Calculated properties

rhombohedral Rb2AuF (rubidium gold fluoride) (R-3m, rhombohedral) | SevenNet-l3i5 (machine-learned potential) | c44 7.78 GPa | Poisson's ratio ν_H in the Hill approximation 0.310 | polycrystalline longitudinal elastic wave velocity v_l 2.096 km/s | v_t (polycrystal) 1.101 km/s | θ_D from the mean sound velocity 113.3 K
cubic Ti-W compound TiW2 (Fd-3m, cubic) | HSE12+SOC | calculated band gap E_g 0.00 eV
orthorhombic Ta-Pt compound TaPt2 (Cmcm, orthorhombic), +0.75% [100] uniaxial strain | DFT-PBEsol | DOS near E_F (about ±0.2 eV) 0.449 states/eV per atom | ΔE vs. the undeformed cell 1.079 meV per atom | σ (uniaxial, tension positive) 2.764 GPa
trigonal NaInSe2 (sodium indium selenide) (P-3m1, trigonal), -1% equibiaxial strain in (0001) | DFT-PBEsol | mean atomic volume 23.5 Å³ per atom; vs experiment: unstrained NaInSe2 (R-3m): volume = 23.79 Å³/atom (diffraction)
Zn3Se2Te (I-4m2) | Stillinger-Weber (force field) | mean atomic volume 24.7 Å³ per atom
monoclinic Mn2FeCoHfZrSi4 (P2, monoclinic) | DFT-PBEsol | calculated band gap E_g 0.00 eV
tetragonal ordered Sc0.25In0.25Al0.5N (P-4m2, tetragonal), +1.2% equibiaxial strain in (100) | DFT-r2SCAN | unit-cell edge length c 9.473 Å | calculated density 4.373 g cm⁻³ | average nearest-neighbor distance 1.981 Å | shortest center-to-vertex distance in the N coordination polyhedron 1.920 Å | d_max from N to its first coordination shell 2.156 Å | lattice strain Δd/d_0 of the (100) planes -0.739 %
monoclinic ordered In0.5Ga0.25Al0.25As (Cm, monoclinic) | DFT-PBEsol | mean atomic volume 25.4 Å³ per atom
monoclinic Cs3LaSc2S6 (cesium lanthanum scandium sulfide) (Cm, monoclinic) | PET-MAD-S 1.6+D3(BJ) (machine-learned potential) | v_t (polycrystal) 2.553 km/s | θ_D from the mean sound velocity 279.4 K
orthorhombic B5N2P2As (Imm2, orthorhombic) | TASK | calculated direct gap E_g,dir 1.233 eV
tetragonal Sc-Au-In compound Sc2AuIn (P4/mmm, tetragonal), 1 GPa | revTPSS | mean atomic volume 20.2 Å³ per atom
cubic Ca-La-Pd-Ga compound CaLaPdGa (F-43m, cubic) | DFT-PBEsol | DOS near E_F (about ±0.2 eV) 0.727 states/eV per atom | mean magnitude of the group velocity on the Fermi surface 4.162 10⁵ m/s | arithmetic mean of the Voigt and Reuss shear moduli 18.65 GPa | E_Hill 50.80 GPa | c11 75.59 GPa | c12 54.18 GPa